DFT results

At the DFT (PBEsol) level, tetragonal CuRbO in I4/mmm, #139 (I4/mmm starting geometry) shows a ΔEf of -0.93 eV/atom. According to DFT (PBE), Ti2AgCu3Al2 in Pm (-4.5% biaxial strain in the (010) plane, other dimensions held) has an average distance from each atom to its closest neighbor of 2.472 angstrom, a shortest center-to-vertex distance in the Cu coordination polyhedron of 2.377 angstrom and a distance from Cu to its farthest first-shell neighbor of 2.938 angstrom. According to MACE-MPA-0 (machine-learned potential), vacancy-ordered double perovskite SnCs2Cl6 in Fm-3m, #225 has a V/N of 34.6 Å³/atom. Measurements on it find a volume of 30.78 Å³/atom (diffraction). At the PET-OMAD-S (machine-learned potential) level, Cs2Sn2Cl3I3 in P-4m2 shows a lowest q = 0 optical phonon frequency ν_opt (minus sign if imaginary) of -116.2 1/cm. At the DFT (r2SCAN) level, tetragonal B2AsSb in P-4m2, #115 (biaxial ε∥ = -2%, (001) plane) (remark: without LO-TO splitting) shows a highest phonon wavenumber at q = 0 (without LO–TO splitting) of 704 1/cm. According to DFT (r2SCAN), tetragonal CsGeI3 in P4/mbm, #127 has a V/N of 42.1 Å³/atom. Experimentally, CsGeI3 (R3m) has a volume of 42.79 Å³/atom (293 K, diffraction). At the PBE+D3(BJ) level, hexagonal WTaS4 in P-6m2, #187 (biaxial ε∥ = -0.5%, (0001) plane) shows a lattice parameter along the a axis of 3.210 angstrom, a unit-cell edge length c of 12.04 angstrom, a density of 7.616 g/cm3, an average distance from each atom to its closest neighbor of 2.432 angstrom, a shortest center-to-vertex distance in the S coordination polyhedron of 2.418 angstrom and a distance from S to its farthest first-shell neighbor of 2.446 angstrom. At the DFT (r2SCAN) level, trigonal ZnCdSSe in P3m1, #156 shows a calculated band gap of 1.29 eV. Experimentally, Cd0.5Zn0.5S0.5Se0.5 (wurtzite, P63mc) has a band gap of 2.43 eV (film, 300 K, optical transmission). According to DFT (PBEsol), CuAlTi2O6 in R3 (-1.5% biaxial strain in the (0001) plane) (remark: doubtful) has an electron effective mass m* of 2.84 m_0. At the DFT (PBEsol) level, monoclinic GeSi7 in Cm, #8 (biaxially strained by +3.6% in the (001) plane, cell otherwise fixed) (remark: doubtful: the gap is so narrow that the bands may be inverted) shows a mh* (harmonic average over directions) of 0.184 m_0. According to DFT (PBEsol), Ti2InN in P63/mmc (at 6 GPa) has a near-Fermi-level density of states (DOS, window half-width ≈ 0.2 eV) of 0.504 states/eV per atom. At the MACE-MPA-0 (machine-learned potential) level, orthorhombic PdCo2RuSi8 in Pmmm, #47 shows a ΔEf of -0.38 eV/atom. At the DFT (PBE) level, rhombohedral GaIn6Sb7 in R3m, #160 (biaxial ε∥ = +0.8%, (0001) plane) shows a lattice parameter along the a axis of 4.689 angstrom, a unit-cell edge length c of 79.41 angstrom, a density of 5.307 g/cm3, an average distance from each atom to its closest neighbor of 2.843 angstrom, a shortest center-to-vertex distance in the Ga coordination polyhedron of 2.704 angstrom and a distance from Ga to its farthest first-shell neighbor of 2.816 angstrom. According to DFT (PBE), monoclinic ReNiS4 in P2/m, #10 has a V/N of 15.7 Å³/atom. At the DFT (PBEsol) level, monoclinic Sn3Si4C5Ge2 in Cm, #8 (biaxial ε∥ = -2.4%, (001) plane) shows a V/N of 14.6 Å³/atom. At the DFT (PBE) level, rhombohedral W2TaN3 in R32, #155 (at the lattice parameters of TaNb2N3) shows a near-Fermi-level density of states (DOS, window half-width ≈ 0.2 eV) of 0.493 states/eV per atom. At the DFT (PBEsol) level, orthorhombic GeSi3O8 in Immm, #71 shows a lattice parameter along the a axis of 5.472 angstrom, a b of 5.990 angstrom, a unit-cell edge length c of 6.038 angstrom, a density of 4.780 g/cm3 and an average distance from each atom to its closest neighbor of 1.781 angstrom. According to DFT (PBEsol), trigonal SnSi4C5 in P3m1, #156 (+1% axial strain in the [1-100] direction) has a calculated band gap of 0.85 eV. According to rev-vdW-DF2, rhombohedral PbSnSeTe in R3m, #160 (-1.2% axial strain in the [0001] direction) has a lattice parameter along the a axis of 4.452 angstrom, a unit-cell edge length c of 21.45 angstrom, a density of 7.205 g/cm3, an average distance from each atom to its closest neighbor of 3.082 angstrom, a shortest center-to-vertex distance in the Sn coordination polyhedron of 3.030 angstrom and a distance from Sn to its farthest first-shell neighbor of 3.173 angstrom. According to PET-MAD-S 1.6 (machine-learned potential), tetragonal PbCsBr2Cl in P4/mmm, #123 (biaxially strained by +2% in the (110) plane, cell otherwise fixed) (remark: without LO-TO splitting) has a highest phonon wavenumber at q = 0 (without LO–TO splitting) of 90 1/cm. According to r2SCAN+rVV10, cubic SnCoF6 in Fm-3m, #225 has a V/N of 15.7 Å³/atom. When SnCoF6 (R-3) is measured, the volume is 13.65 Å³/atom (diffraction). At the HSE06@PBE level, trigonal Cd2SSe in P3m1, #156 shows a calculated band gap of 1.51 eV. At the DFT (PBEsol) level, Zr3TiN4 in Pm-3m shows a ΔEf of -1.91 eV/atom. At the GFN1-xTB (tight binding) level, cubic Pd in Fm-3m, #225 (biaxially strained by -3% in the (110) plane, cell otherwise fixed) shows an energy relative to the unstrained structure of 28.65 meV atom⁻¹ and an average in-plane stress (tensile positive) of -10.92 GPa. According to LAK, monoclinic Nb2AsP in Cm, #8 has a near-Fermi-level density of states (DOS, window half-width ≈ 0.4 eV) of 0.215 states/eV per atom. According to LAK, TiSn3O8 in I-42m has a mh* (harmonic average over directions) of 2.069 m_0. At the DFT (PBE) level, orthorhombic NbFeBa2O6 in Amm2, #38 (biaxially strained by -1.5% in the (001) plane, cell otherwise fixed) shows a near-Fermi-level density of states (DOS, window half-width ≈ 0.2 eV) of 0.254 states/eV per atom, a spin polarization P close to the Fermi level of -46.83 %, a largest local magnetic moment (spin contribution) of 3.466 Bohr magnetons, an energy relative to the unstrained structure of 5.643 meV atom⁻¹ and an average in-plane stress (tensile positive) of -4.114 GPa. At the Stillinger-Weber (force field) level, hexagonal GaN (biaxial ε∥ = +3%, (11-20) plane) (remark: without LO-TO splitting) shows a highest phonon wavenumber at q = 0 (without LO–TO splitting) of 839 1/cm. In experiments on unstrained GaN (P63mc), the highest zone-centre phonon is 692 cm⁻¹ (300 K, inelastic x-ray scattering). According to DFT-LDA, zeta′-SnAu5 (-1.5% axial strain in the [1-100] direction) has a V/N of 17.3 Å³/atom. Measurements on unstrained SnAu5 (R32) find a volume of 17.88 Å³/atom (diffraction). At the DFT (PBE) level, tetragonal SnGa in I-4m2, #119 shows a near-Fermi-level density of states (DOS, window half-width ≈ 0.2 eV) of 0.534 states/eV per atom and a Fermi velocity averaged over the Fermi surface of 10.93 10⁵ m/s. At the DFT (PBE) level, monoclinic NiPd2PtSi4 in Pm, #6 (biaxially strained by -2.4% in the (001) plane, cell otherwise fixed) shows a near-Fermi-level density of states (DOS, window half-width ≈ 0.2 eV) of 0.278 states/eV per atom, an energy relative to the unstrained structure of 19.93 meV atom⁻¹ and an average in-plane stress (tensile positive) of -9.745 GPa. At the DFT-LDA level, cubic BiAu2 in Fd-3m, #227 shows a near-Fermi-level density of states (DOS, window half-width ≈ 0.2 eV) of 0.228 states/eV per atom.